DFT results

- Al3GaP2Sb2 [R3m]: r²SCAN energy of formation -0.37 eV/atom
- Hf4ON [Cmmm], on the lattice of Hf4CN: HISS+SOC calculated band gap 0.00 eV
- MgZn2Se3 [P-4m2]: PBEsol elastic Debye temperature 257.7 K
- Al2PSb [Pmc2_1], uniaxial strain ∥ [001]: +1.2%: PBEsol volume 24.6 Å³/atom
- RhAgK2F6 [Fm-3m]: HSE06 calculated band gap 3.71 eV
- Ga3BN2P2 [P-4m2]: PBEsol elastic Debye temperature 607.5 K
- Ba2PdGe [R3m]: r²SCAN volume 39.7 Å³/atom
- AuRbCsF6 [Cm]: PET-MAD-S 1.6 (machine-learned potential) lowest optical phonon at the zone centre (negative if imaginary) 65.80 cm⁻¹
- Sn2CdMgAs4 [I-4]: LDA energy of formation -0.19 eV/atom
- InTl2ScCl6 [R3], +3% strain along [1-100], no Poisson relaxation: MACE-MPA-0 (machine-learned potential) energy relative to the unstrained cell 2.210 meV/atom, uniaxial stress, positive in tension 0.656 GPa
- HgCd6S6Se [R3m]: r²SCAN volume 25.9 Å³/atom
- CoTi5 [P4/mmm]: PBEsol bulk modulus 132 GPa
- ZrHfSi2O8 [I-4], -2.4% (001) biaxial strain: r²SCAN (remark: without LO-TO splitting) top optical phonon 941 cm-1; vs measured: unstrained ZrHfSi2O8 (alloy, I41/amd): highest zone-centre phonon 1014 cm⁻¹ (Raman spectroscopy)
- InGeSb [R-3m]: r²SCAN density of states within about 0.2 eV of the Fermi level 0.135 states/eV per atom
- InTa3 [P4/mmm], +1.2% (100) biaxial strain: rev-vdW-DF2 lowest optical phonon at the zone centre (negative if imaginary) 103.1 cm⁻¹
- Be6CdS7 [R3m]: r2SCAN+rVV10 volume 15.6 Å³/atom
- Ti2ZrN3 [R32]: PBEsol elastic constant C33 607.9 GPa, elastic constant C44 102.8 GPa, Poisson's ratio (Hill average) 0.268, longitudinal speed of sound in a polycrystal 8.792 km/s, transverse speed of sound in a polycrystal 4.950 km/s, elastic Debye temperature 757.2 K
- Rb4SeTe [P4/mmm]: PET-MAD-S 1.6 (machine-learned potential) shear modulus (Hill average) 6.32 GPa, Young's modulus (Hill average) 16.40 GPa, elastic constant C11 21.96 GPa, elastic constant C12 10.05 GPa, elastic constant C13 8.39 GPa, elastic constant C33 24.11 GPa
- CdLiCsS2 [P3m1]: r²SCAN lattice constant a 4.249 Å, lattice constant c 8.397 Å, density 4.001 g/cm³, mean distance to the nearest neighbour 2.714 Å
- ZnNiRuSc [Pmmm]: LDA energy of formation -0.40 eV/atom
- MoYN3 [Cmcm]: HSE06 lattice constant a 3.417 Å, lattice constant b 13.07 Å, lattice constant c 6.004 Å, density 5.618 g/cm³, mean distance to the nearest neighbour 1.936 Å
- Al6CuRu [Cmmm]: r²SCAN phonon-limited resistivity at 300 K 14.4 μΩ cm
- PbBrI [R-3m], at a pressure of 3 GPa: HSE06+D3 change in volume -14.71 %
- Mg2SrH6 [P-31m]: LDA mean electronic relative permittivity 3.954, long-wavelength refractive index (mean over directions) 1.988, birefringence (extraordinary less ordinary index) -0.056